When the (11-20) face of PdCoO2 delafossite (4.2 Å thick film) is calculated with DFT-PBE, the work function φ is 4.54 eV. Experiment gives PdCoO2 (R-3m) a work function of 7.8 eV (single crystal, (0001) face, scanning tunnelling microscopy).
We ran DFT-PBEsol on the (110) surface of YNbPd in I4mm (4.6 Å film) and found that its work function φ is 3.08 eV.
When an atomically thin sheet of 3R-tantalum diselenide (4-layer) is calculated with DFT (LDA), the work function φ is 5.51 eV. In experiments on TaSe2 (P63/mmc), the work function is 5.5 eV (film, 4 layers, in-situ ultraviolet photoemission).
We ran DFT-PBE on the (110) face of monoclinic SrCu2N2 in P2/m (7.5 Å thick film) and found that its work function φ is 3.53 eV.
We ran DFT-PBE on the (11-20) face of rhombohedral CoFe in R-3m (7.6 Å thick film) and found that its work function φ is 4.07 eV.
When an atomically thin sheet of 3R-niobium disulfide in R3m (2-layer) is calculated with rev-vdW-DF2, the work function φ is 6.31 eV.
We ran DFT-r2SCAN on the (11-20) face of trigonal SrMn2As2 in P-3m1 (4.0 Å thick film) (remark: not the ground state) and found that its work function φ is 3.18 eV.
We ran PBE+D4 on the (111) face of face-centered cubic gold (11.8 Å thick film) and found that its work function φ is 5.26 eV. Experiment gives it a work function of 5.31 eV (fcc, (111) face).
We ran DFT-PBEsol on the (001) face of cubic cadmium oxide (CdO) in Fm-3m (11.8 Å thick film) (remark: doubtful) and found that its work function φ is 4.94 eV.
When the (11-20) face of hexagonal RhAl3 in P-6m2 (4.4 Å thick film) is calculated with DFT-PBEsol, the work function φ is 4.31 eV.
When the (001) face of C49-titanium disilicide (3.5 Å thick film) is calculated with DFT (LDA), the work function φ is 4.54 eV. Measurements on TiSi2 (Fddd) find a work function of 4 eV (approximate mid-value of reported values).
We ran DFT (LDA) on a sheet of HfSeTe in P3m1 (2 layers) (remark: doubtful) and found that its work function φ is 5.05 eV.
We ran vdW-DF2 on a sheet of FePS3 (remark: doubtful) and found that its work function φ is 5.59 eV.
We ran DFT-PBEsol on the (100) face of vanadium dioxide(R) (11.3 Å thick film) and found that its work function φ is 5.76 eV. Measurements on VO2 (P21/c) find a work function of 4.81 eV.
When the (11-20) face of hexagonal tungsten dinitride (WN2) in P63/mmc (5.8 Å thick film) is calculated with DFT-PBE, the work function φ is 3.90 eV.
When the (110) face of rock-salt hafnium carbide (19.4 Å thick film) is calculated with DFT-PBE, the work function φ is 3.53 eV. In experiments on HfC (Fm-3m), the work function is 3.47 eV (298 K).
When a (111)-oriented slab of HfIr3 (thickness ≈ 9 Å, Ta substituted for the outermost Hf) is calculated with revPBE, the work function φ is 4.61 eV.
We ran DFT-PBE on the (0001) face of hexagonal Cu3Sn in P63/mmc (4.3 Å thick film) and found that its work function φ is 4.36 eV.
We ran DFT-PBE on the (010) face of orthorhombic ZrGeSi in Fdd2 (4.6 Å thick film) and found that its work function φ is 3.85 eV.
When the (0001) surface of trigonal Te in P3221 (13.9 Å film) is calculated with DFT-PBEsol, the work function φ is 4.56 eV. In the lab, Te (P3121) shows a work function of 4.72 eV.
We ran DFT-PBE on the (010) face of orthorhombic NbWGe2Si2 in Amm2 (7.0 Å thick film) and found that its work function φ is 4.29 eV.
We ran DFT-PBEsol on an atomically thin sheet of monoclinic MoReS2Se2 in Cm (2-layer) (remark: doubtful) and found that its work function φ is 4.23 eV.
We ran DFT-PBE on a (110)-oriented slab of lithium (Li) (thickness ≈ 7 Å, Ag substituted for the outermost Li) and found that its work function φ is 4.04 eV.
When the (100) face of orthorhombic tin (Sn) in Imma (8.6 Å thick film) is calculated with DFT-PBE, the work function φ is 4.17 eV. In the lab, Sn (I41/amd) shows a work function of 4.4 eV ((100) face).